| formula | symmetry | system | lab value | theory | remark | result |
|---|---|---|---|---|---|---|
| tetragonal LiNaCl2 | P4/mmm | - | - | DFT-PBEsol | - | ΔEf -1.83 eV/atom |
| cubic perovskite strontium titanium oxide | - | - | density 5.123 g/cm³ (298 K), a = 3.905 Å (perovskite, 298 K, cubic or pseudocubic cell) | DFT-PBE | - | theoretical density 4.972 g/cc; average nearest-neighbor distance 2.135 Å; length of lattice vector a 3.942 Å; average Sr-site bond length (12 nearest neighbors) 2.788 Å |
| hcp palladium | - | - | - | MEAM (force field) | without LO-TO splitting | ω_max(Γ) 191 1/cm |
| orthorhombic Rb3NaH4 | Pmmm | +1% uniaxial strain along [010] | - | DFT-PBE | - | length of lattice vector a 4.008 Å; b-axis lattice constant 5.896 Å; c-axis length 8.218 Å; theoretical density 2.423 g/cc; average nearest-neighbor distance 2.787 Å; minimum first-shell coordination distance d_min of Rb 2.802 Å |
| monoclinic Ga2AlN3 | Cc | - | - | DFT (LDA) | - | mean atomic volume 10.8 Å³/atom |
| BiOBr | Pnma | +2.25% biaxial strain in the (001) plane | unstrained BiOBr (P4/nmm): smallest direct gap 3.0 eV (293 K, optical absorption) | HSEsol | - | computed direct gap Eg,dir 3.765 eV |
| trigonal SiGe | P-3m1 | - | Si0.5Ge0.5 (diamond-type random alloy, Fd-3m): highest zone-centre phonon 490 cm⁻¹ (film, 300 K, Raman scattering) | GFN1-xTB (tight binding) | without LO-TO splitting | ω_max(Γ) 439 1/cm |
| rhombohedral Sn3TiS4Te4 | R3m | -2.4% biaxial strain in the (0001) plane | - | DFT-PBEsol | - | density of electronic states g(E) within roughly 0.4 eV on either side of the Fermi level 0.441 states/eV per atom; E_strain 5.158 meV/atom; average of the two in-plane principal stresses (tension taken as positive) -0.875 GPa |